Q: What does DFT-LDA give for a (1 0 0)-oriented surface of SrPdCuGe2 [I-4m2, #119] (6.5 Å slab) (remark: doubtful: it includes the strain energy of another functional's geometry)?
A: The γ$_{surf}$ is 1.18 J/m^2.

Q: What does DFT (PBEsol) give for the (110) surface of MgHfPtPd [F-43m] (6.8 Å film)?
A: The γ$_{surf}$ is 1.52 J/m^2.

Task: estimate the r2SCAN meta-GGA result for the (010) surface of Mg2CdHgSe4 [Cm] (10.7 Å film).
Answer: valence band maximum below the vacuum level 6.12 eV

Q: What does DFT (PBEsol) give for La2PbTiO6 [R3]?
A: The a is 5.890 Å and the unit-cell parameter c is 15.15 Å.

Q: What does HISS give for a nanosheet of monoclinic ordered Hf$_{0.5}$Ti$_{0.5}$S$_2$ [C2/m] (3 monolayers)?
A: The calculated minimum direct energy gap is 1.574 eV.

Task: estimate the GAM result for the (101) face of tetragonal Ag$_4$Cu [P4/nmm] (d$_{slab}$ = 11.3 Å) (remark: doubtful).
Answer: work function Φ 4.08 eV

Task: estimate the r2SCAN meta-GGA result for the (110) face of tetragonal TaPd [P4/mmm] (d$_{slab}$ = 7.9 Å).
Answer: work function Φ 4.34 eV

Q: What does HSE06 hybrid DFT give for the (101) face of tetragonal CuSO$_4$ [P$\bar{4}$2c] (d$_{slab}$ = 11.8 Å)?
A: The largest on-site spin moment is 0.812 μB.

When CsH (Fm-3m) is measured, the band gap is 4.4 eV (at zero pressure).
Task: estimate the HSE06 hybrid DFT result for the (10$\bar{1}$0) face of hexagonal CsH [P6$_3$/mmc] (d$_{slab}$ = 14.9 Å).
Answer: calculated minimum direct energy gap 2.315 eV

In experiments on undoped ThNCl (P4/nmm), the band gap is 3.79 eV (UV-vis diffuse reflectance).
Q: What does r2SCAN meta-GGA give for $\mathrm{I_{Cl}}$ in tetragonal ThNCl [P4/nmm] (substituted fraction x = 1/16)?
A: The calculated largest eigenvalue gap in the neighborhood of the Fermi level is 2.848 eV and the calculated HOMO-LUMO gap is 2.848 eV.

Task: estimate the rev-vdW-DF2 result for Bi5SbTe2S7 [Cm].
Answer: enthalpy of formation -0.40 eV per atom

Q: What does HSE12s give for $\mathrm{Cl_{Se}}$ in tetragonal Pd$_3$Se$_4$ [I4$_1$/amd] (substituted fraction x = 1/16)?
A: The near-Fermi-level density of states (DOS, window half-width ≈ 0.4 eV) is 0.361 states/eV per atom.

Q: What does MS-B86bl give for $\mathrm{Al_{Mg}}$ in tetragonal MgV$_2$O$_4$ [I4$_1$/amd] (substituted fraction x = 1/4) (remark: not the ground state)?
A: The near-Fermi-level density of states (DOS, window half-width ≈ 0.4 eV) is 0.343 states/eV per atom, the spin polarization around the Fermi energy is 99.83 %, the net spin magnetization integrated over the cell is 17 μB and the largest on-site spin moment is 1.969 μB.

Task: estimate the HSE06 hybrid DFT result for the (110) face of tetragonal YAgCu [I4mm] (d$_{slab}$ = 5.0 Å) (remark: doubtful).
Answer: work function Φ 3.17 eV

Task: estimate the r2SCAN+D3(BJ)-ATM result for $\mathrm{Re_{Mg}}$ in chalcopyrite MgSiP$_2$ (25% Re substitution) (remark: doubtful).
Answer: net spin magnetization integrated over the cell 0.417 μB and largest on-site spin moment 0.155 μB

Q: What does DFT-LDA give for TiSnSSe3 [Pm]?
A: The calculated bandgap energy is 0.00 eV.

Task: estimate the HSE06 hybrid DFT result for the (100) face of monoclinic V$_7$Mo$_2$ [C2/m] (d$_{slab}$ = 4.5 Å).
Answer: work function Φ 3.59 eV

Task: estimate the r2SCAN meta-GGA result for the (001) face of monoclinic VTaO$_4$ [P2$_1$/c] (d$_{slab}$ = 7.5 Å).
Answer: valence band maximum below the vacuum level 4.65 eV

Task: estimate the MACE-MPA-0 (machine-learned potential) result for RuOs3P2O10 [C2/m].
Answer: V/N 11.6 A^3/atom

Task: estimate the DFT-LDA result for $\mathrm{Ge_{Al}}$ in monoclinic AlSBr [C2/m] (substituted fraction x = 1/12).
Answer: net spin magnetization integrated over the cell 0.999 μB and largest on-site spin moment 0.241 μB

Task: estimate the r2SCAN meta-GGA result for $\mathrm{Co_{Ge}}$ (site 1 of 2) in alpha-Ge$_3$N$_4$ (substituted fraction x = 1/12).
Answer: substitution energy E$_{sub}$ 2.98 eV

Experiment gives ScS (Fm-3m) a volume of 17.23 Å³/atom (diffraction).
Task: estimate the DFT (PBEsol) result for ScS [P63/mmc].
Answer: V/N 17.1 A^3/atom

Experiment gives WSe2 (P63/mmc) a band gap of 1.2 eV (2H, bulk, indirect).
Q: What does DFT-LDA give for 2H-WSe$_2$?
A: The calculated largest eigenvalue gap in the neighborhood of the Fermi level is 0.958 eV and the calculated HOMO-LUMO gap is 0.958 eV.

Q: What does MS1 give for neutral $\mathrm{V_{Al}}$ (site 5 of 5) in monoclinic In$_3$Al$_5$P$_6$Sb$_2$ [Cm] (48-atom host supercell, chemical potentials taken from the elemental phases) (remark: doubtful: it includes the strain energy of another functional's geometry)?
A: The formation enthalpy is 4.88 eV.

Q: What does DFT (PBEsol) give for the (100) surface of MnGa3 [P42/mnm] (12.3 Å film)?
A: The average nearest-neighbor distance ⟨d$_{NN}$⟩ is 2.394 Å, the film thickness (nucleus to nucleus) is 10.71 Å and the shortest nearest-neighbor distance is 2.242 Å.

Q: What does HSE06 hybrid DFT give for the (100) face of orthorhombic BaMg$_5$Pt$_2$ [Immm] (d$_{slab}$ = 10.8 Å) (remark: doubtful)?
A: The near-Fermi-level density of states (DOS, window half-width ≈ 0.2 eV) is 0.353 states/eV per atom.

Q: What does DFT (PBEsol) give for neutral $\mathrm{Al_{Y}}$ in orthorhombic YGa$_2$AlN$_4$ [Pmm2] (32-atom host supercell, chemical potentials taken from the elemental phases)?
A: The formation enthalpy is -0.01 eV.

Q: What does r2SCAN+D3(BJ) give for ScCl2Br [C2/m]?
A: The Hill shear modulus is 9.26 GPa, the VRH Young's modulus is 23.59 GPa and the Poisson's ratio ν$_H$ in the Hill approximation is 0.274.

Q: What does r2SCAN meta-GGA give for neutral $\mathrm{Mg_{Ni}}$ in trigonal MgLaNi$_2$Ga$_2$ [P$\bar{3}$m1] (24-atom host supercell, chemical potentials taken from the elemental phases)?
A: The formation enthalpy is 0.98 eV.

Task: estimate the PBEsol+DMFT result for a neutral Sc vacancy (site 1 of 2) in Sc3FeC3 [Cmcm] (28-atom cell).
Answer: largest persistent d-electron local moment in the paramagnet 0.520 μB and largest equal-time local magnetic moment of any d shell 1.751 μB

Q: What does DFT (PBEsol) give for tetragonal Fe$_5$Co$_2$Rh [I4/mmm]?
A: The magnetization M is 2.25 μB/atom.

Task: estimate the r2SCAN+D3(BJ)-ATM result for neutral $\mathrm{Ir_{Rh}}$ (next to 2 Ir and 10 Rh) in orthorhombic IrRh$_3$ [Pmmm] (supercell of 32 atoms, under iridium-rich conditions).
Answer: formation enthalpy -0.02 eV